Formula & Space group & Functional & Remark & Volume per atom [A^3/atom] & measured \\
\hline
GaAu$_2$Cu$_6$ & C2/m & r²SCAN & - & 13.6 & - \\
Sn$_3$PdMg$_4$ & P4/mmm & r²SCAN & - & 21.4 & - \\
GaAg$_2$Sr$_4$ & R$\bar{3}$m & r²SCAN & - & 33.6 & - \\
cesium dodecachlorododecaborate & Fm$\bar{3}$ & r2SCAN+rVV10 & - & 24.1 & - \\
1T-NiLi$_2$O$_2$ & - & r2SCAN+U & - & 8.3 & NiLi2O2 (Immm): volume = 9.39 Å³/atom (diffraction) \\
Pt5CuAg2 & I4/mmm & r²SCAN & - & 15.3 & - \\
IrSr$_2$P & Amm2 & r2SCAN+rVV10 & - & 25.8 & - \\
LaAcO$_4$ & Cm & r²SCAN & - & 16.4 & - \\
BaRb$_6$I$_8$ & Fm$\bar{3}$m & r2SCAN+rVV10 & - & 51.8 & - \\
Ti$_2$MnNiO$_6$ & R3 & r2SCAN+U & - & 10.5 & - \\
InRb$_2$Cs$_3$Br$_6$ & C2/m & r2SCAN+rVV10 & - & 42.5 & - \\
Ta$_3$U$_2$Ge$_4$ & Pnma & r²SCAN & - & 18.9 & - \\
HfThN$_2$Se & P2$_1$/m & r²SCAN & - & 20.4 & - \\
Ra$_4$CaCu$_2$O$_9$C & Amm2 & r2SCAN+U & Its Cu is formally divalent, but has no moment here. Opposed spins weren't tried, and may lie lower and have a far wider gap, so this state and its values may be false & 16.8 & - \\
Sr3ScSb3 & P21/c & r2SCAN+rVV10 & - & 35.9 & - \\
AuPd$_6$V$_2$ & C2/m & r²SCAN & - & 14.9 & - \\
BaAg2BiS4 & I-42m & r2SCAN+rVV10 & - & 24.9 & - \\
Np$_2$CmO$_6$ & C2 & r2SCAN+U & - & 13.5 & - \\
ordered Rb0.75K0.25Cl & Pm-3m & r2SCAN+rVV10 & - & 34.0 & - \\
barium cyanamide & R$\bar{3}$m & r²SCAN & - & 20.5 & - \\
PuSc$_3$Li$_4$S$_8$ & R$\bar{3}$m & r²SCAN & - & 18.8 & - \\
Na2BaV2O7 & R32 & r²SCAN & - & 19.5 & - \\
GaMgFrF$_6$ & Imma & r²SCAN & - & 15.1 & - \\
La$_7$SbSe$_5$ & Cmcm & r2SCAN+rVV10 & - & 29.9 & - \\
TlCs$_6$Sb$_3$ & P2$_1$/m & r2SCAN+rVV10 & - & 45.5 & - \\
Ga$_4$Au$_2$Ba$_3$ & C2/m & r²SCAN & - & 28.7 & - \\
Rh$_2$MnMo & I4/mmm & r²SCAN & - & 14.1 & - \\
LiPbBiCl6 & P-31c & r2SCAN+rVV10 & - & 27.1 & - \\
Mo$_2$Ta$_6$Hf & C2/m & r²SCAN & - & 17.9 & - \\
B2 AuLu & - & r²SCAN & - & 21.5 & volume = 21.35 Å³/atom (diffraction) \\
Au$_4$MgPu$_3$ & Pmmm & r²SCAN & - & 22.2 & - \\
Pt$_2$Ge$_3$ & P6$_3$/mmc & r²SCAN & - & 17.8 & - \\